Crystal	Space group	System	Method	Remark	Result	lab value
tetragonal MnNi₆Pt	P4/mmm	-	SevenNet-l3i5 (machine-learned potential)	-	frequency of the lowest Γ-point optical mode (negative values denote imaginary frequencies) 103.4 cm⁻¹	-
orthorhombic Ir₂O₈RuW	Pmmm	biaxial ε∥ = -4.5%, (001) plane	LAK	-	DOS near EF (about ±0.4 eV) 0.404 states/eV per atom	-
Ga2Al2P3As	Pm	+3.6% biaxial strain in the (100) plane	rSCAN	-	average volume per atom 22.3 Å3/atom	-
trigonal C₃Ge₂Si₅	P3m1	-	DFT (PBEsol)	-	a-axis lattice constant 3.060 Å; unit-cell edge length c 16.66 Å; ρ_calc 3.954 g/cm3; avg. NN distance rNN 2.087 Å	-
tetragonal ordered InP₀.₅As₀.₅	P4̄m2	+2% uniaxial deformation along [001]	DFT (PBEsol)	-	average volume per atom 26.9 Å3/atom	-
rhombohedral ordered Ta₀.₄Nb₀.₆C	R3̄m	biaxial ε∥ = -1%, (0001) plane	DFT (PBE)	-	DOS near EF (about ±0.2 eV) 0.361 states/eV per atom; energy difference ΔE with respect to the unstrained lattice 4.444 meV atom⁻¹; mean in-plane stress σ∥ (positive = tensile) -6.123 GPa	-
perovskite RbMnF3	Pm-3m	-1.5% biaxial strain in the (001) plane	PBE+U	-	highest spin magnetic moment among all atomic sites 4.622 μ_B	-
zinc-blende Si₀.₅Ge₀.₅	-	-	DFT (PBEsol)	-	average volume per atom 21.3 Å3/atom	-
trigonal ordered HfSe₀.₅Te₁.₅	P3m1	-	r2SCAN+rVV10	-	average volume per atom 29.6 Å3/atom	-
trigonal AlGa₂N₃	P3m1	17% unlike-species pairs, P3m1 ordering	SCAN	doubtful: it includes the strain energy of another functional's geometry	energy relative to the P3m1 ordering with 33% unlike pairs -0.012 meV atom⁻¹	-
monoclinic ordered Sc₀.₅Ga₀.₂₅Al₀.₂₅N	Cm	-	PET-OMat-S (machine-learned potential)	-	formation energy -1.23 eV per atom	-
rhombohedral B₂TaW	R3̄m	-	DFT (PBE)	-	ρ_calc 13.80 g/cm3; avg. NN distance rNN 2.254 Å; a-axis lattice constant 3.200 Å; unit-cell edge length c 15.73 Å; mean distance d_avg of the 6 nearest atoms from the B site 2.265 Å	-
rock-salt gallium(II) telluride	-	at p = 4 GPa	DFT-LDA	-	average volume per atom 22.4 Å3/atom	GaTe (C2/m) at ambient pressure: volume 29.94 Å³/atom (diffraction)
trigonal LaLuO₂S	P3m1	biaxial ε∥ = +0.75%, (0001) plane	DFT (PBE)	-	energy difference ΔE with respect to the unstrained lattice 0.966 meV atom⁻¹; mean in-plane stress σ∥ (positive = tensile) 0.996 GPa	-
rhombohedral ordered In₀.₅Ga₀.₅AlO₃	R3	-3.6% equibiaxial strain in (0001), other strain components zero	DFT (PBEsol)	-	avg. NN distance rNN 1.862 Å; minimum first-shell coordination distance d_min of Al 1.827 Å; maximum distance from Al to its first-shell neighbors 1.933 Å	-
orthorhombic HfNbSi₄Ti₂	Pmmm	biaxial ε∥ = +0.8%, (100) plane	DFT (PBEsol)	-	maximum distance from Hf to its first-shell neighbors 2.935 Å; out-of-plane strain ε⊥ for the (100) orientation -0.758 %	-
hcp tin	-	at p = 3 GPa	r2SCAN meta-GGA	doubtful	mean Fermi velocity ⟨vF⟩ 13.69 10⁵ m/s	-
orthorhombic MgO₄SiZn	Imma	biaxial ε∥ = -1.6%, (001) plane	rigid-ion Morse (force field)	-	energy difference ΔE with respect to the unstrained lattice 3.042 meV atom⁻¹; mean in-plane stress σ∥ (positive = tensile) -3.151 GPa	-
orthorhombic BiHf₂KO₆	Amm2	biaxial ε∥ = +4.5%, (001) plane	HSE06@PBE	-	computed direct band gap 4.933 eV	-
trigonal Pb₂S₆Ti	P3̄m1	-	DFT (PBE)	doubtful: it includes the strain energy of another functional's geometry	formation energy -0.36 eV per atom	-
calcite-type gallium borate	R3̄c	-	DFT (PBEsol)	doubtful: it includes the strain energy of another functional's geometry	formation energy -2.22 eV per atom	-
Nb2VN3	Immm	-	DFT (PBEsol)	-	a-axis lattice constant 3.028 Å; b-axis lattice constant 4.309 Å; unit-cell edge length c 9.102 Å; ρ_calc 7.795 g/cm3; avg. NN distance rNN 2.116 Å; minimum first-shell coordination distance d_min of V 2.075 Å	-
MgO	Fm-3m	-	DFT-LDA	-	compression modulus 173 GPa	bulk modulus 162.8 GPa (periclase, 298 K, adiabatic, Voigt-Reuss-Hill average)
tetragonal InLaO₄Sr	I4mm	-	HSE06 hybrid DFT	-	computed direct band gap 5.209 eV	-